{"formula": "MoWC2", "sg": "P-6m2", "xc": "WC", "density of states within about 0.2 eV of the Fermi level [states/eV per atom]": 0.170}
{"formula": "TiAlN2", "sg": "P-4m2", "xc": "DFT (PBE)", "lowest optical phonon at the zone centre (negative if imaginary) [cm⁻¹]": 250.6}
{"formula": "antifluorite dirubidium selenide", "xc": "GLLB-SC", "mean electron effective mass [electron masses]": 0.39}
{"formula": "2H-carborundum", "sg": "P6_3mc", "case": "initial structure: wurtzite", "xc": "RPBE", "volume [Å³ per atom]": 11, "expt.": "volume = 10.34 Å³/atom (diffraction)"}
{"formula": "Hf2TiTaN4", "sg": "I-4m2", "xc": "DFT (PBEsol)", "density of states within about 0.2 eV of the Fermi level [states/eV per atom]": 0.394, "shear modulus (Hill average) [GPa]": 170.9, "Young's modulus (Hill average) [GPa]": 431.5, "elastic constant C11 [GPa]": 675.7, "elastic constant C12 [GPa]": 118.4, "elastic constant C13 [GPa]": 116.5}
{"formula": "TiWC", "sg": "I-4m2", "xc": "PET-OMAD-S (machine-learned potential)", "volume [Å³ per atom]": 13}
{"formula": "B2 MgAg", "sg": "Pm-3m", "xc": "DFT (PBEsol)", "density [g/cm³]": 6.195, "mean distance to the nearest neighbour [Å]": 2.844, "lattice constant a [Å]": 3.284, "mean distance from the Ag site to its 8 nearest neighbours [Å]": 2.844, "expt.": "density = 6.089 g/cm³ (beta', single crystal, 150 K), a = 3.28 Å (diffraction)"}
{"formula": "rock-salt RbBr", "sg": "Fm-3m", "case": "at 4.5 GPa", "xc": "PET-OMAD-S (machine-learned potential)", "volume [Å³ per atom]": 33, "expt.": "RbBr (Fm-3m) at ambient pressure: volume = 40.65 Å³/atom (diffraction)"}
{"formula": "B2 YMg", "sg": "Pm-3m", "xc": "DFT (PBEsol)", "bulk modulus [GPa]": 43, "expt.": "bulk modulus = 42 GPa (Voigt average from measured stiffnesses)"}
{"formula": "CsCl-type ruthenium monoaluminide", "case": "uniaxial [110] strain of -1.6%", "xc": "DFT (PBEsol)", "density of states within about 0.2 eV of the Fermi level [states/eV per atom]": 0.762, "mean Fermi velocity [10⁵ m/s]": 5.731, "Drude plasma energy (mean over directions) [eV]": 7.964, "resistivity times mean free path, ρλ (mean over directions) [10⁻¹⁶ Ω m²]": 5.450, "energy relative to the unstrained cell [meV/atom]": 3.363, "uniaxial stress, positive in tension [GPa]": -5.131}
{"formula": "V", "sg": "Im-3m", "xc": "DFT (PBE)", "volume [Å³ per atom]": 14, "expt.": "volume = 13.78 Å³/atom (diffraction)"}
{"formula": "B3 magnesium telluride", "xc": "DFT (PBE)", "volume [Å³ per atom]": 34, "expt.": "MgTe (P63mc): volume = 33.00 Å³/atom (diffraction)"}
{"formula": "B1 zirconium monocarbide", "xc": "DFT (PBEsol)", "resistivity at 300 K [μΩ cm]": 16, "expt.": "resistivity = 63.4 μΩ cm (293 K)"}
{"formula": "Heusler TiRu2Al", "sg": "Fm-3m", "xc": "DFT (PBE)", "density of states within about 0.2 eV of the Fermi level [states/eV per atom]": 0.911, "mean Fermi velocity [10⁵ m/s]": 3.287}
{"formula": "GaBPSb", "sg": "P3m1", "case": "+3% biaxial strain in the (0001) plane", "xc": "DFT (r2SCAN)", "volume [Å³ per atom]": 20}
{"formula": "ω-zirconium", "sg": "P6/mmm", "xc": "DFT (PBE)", "lowest optical phonon at the zone centre (negative if imaginary) [cm⁻¹]": 62.87}